C2H2N6O4 in P2_1/c, monoclinic, under an applied pressure of 3 GPa; BEEF-vdW; calculated smallest direct gap: 2.963 eV
CdI2-type hafnium diselenide; WC; calculated smallest direct gap: 1.403 eV; vs experiment: smallest direct gap = 2.02 eV (1T, reflectivity)
InSe2 in P1, triclinic; DD-r2SCANH; calculated smallest direct gap: 1.507 eV
beta-gallium(III) selenide, uniaxial strain ε = +0.5% along [010]; GLLB-SC; calculated smallest direct gap: 2.260 eV; vs experiment: unstrained Ga2Se3 (β, Cc): band gap = 1.98 eV (300 K, electrical)
Be2Zn5S7 in R3m, rhombohedral, (0001)-plane biaxial strain: +1%; DFT-HSE06; calculated smallest direct gap: 3.683 eV; hole mass (harmonic mean over directions): 0.556 m_e; energy relative to the unstrained cell: 1.826 meV/atom; mean in-plane stress, positive in tension: 1.572 GPa
Ge3SeTe2 in Pmmn, orthorhombic, (100)-plane biaxial strain: +2%; DFT-r2SCAN; calculated smallest direct gap: 0.627 eV
CaMgGe in P-62m, hexagonal, uniaxial strain ε = +0.8% along [0001]; PBE0 (remark: doubtful: the run may have ended in a false, metastable or unconverged electronic or spin state); calculated smallest direct gap: 0.274 eV; median energy of the optical transitions: 2.573 eV
PdNb2O6 in C2/m; DFT-HSE06 (remark: doubtful: a missing or small moment may come from starting with too little spin, or none); calculated smallest direct gap: 2.096 eV